Calculated properties

At the r2SCAN+rVV10 level, orthorhombic CaZnSi2 (space group Cmcm, orthorhombic) shows an average volume per atom of 18.7 Å³ per atom.

At the r2SCAN level, monoclinic Sr2SiSeS3 (space group P21, monoclinic) shows an average volume per atom of 26.0 Å³ per atom.

According to r2SCAN+rVV10, Ca(SCN)2 (space group P42/nmc) has an average volume per atom of 18.1 Å³ per atom. Experiment gives Ca(SCN)2 (C2/c) a volume of 17.37 Å³/atom (diffraction).

According to r2SCAN, cubic ScBe2 (space group Fd-3m, cubic) has an average volume per atom of 12.9 Å³ per atom.

According to r2SCAN, tetragonal KRh2As2 (space group I4/mmm, tetragonal) has an average volume per atom of 21.4 Å³ per atom.

At the r2SCAN level, spinel Ge3N4 shows an average volume per atom of 9.9 Å³ per atom.

At the LDA level, orthorhombic TaVO5 (space group Cmcm, orthorhombic) shows an average volume per atom of 16.4 Å³ per atom. In the lab, TaVO5 (Pnma) shows a volume of 16.19 Å³/atom (diffraction).

According to r2SCAN+rVV10, tetragonal RbAuCl2 (space group I-42m, tetragonal) has an average volume per atom of 28.9 Å³ per atom.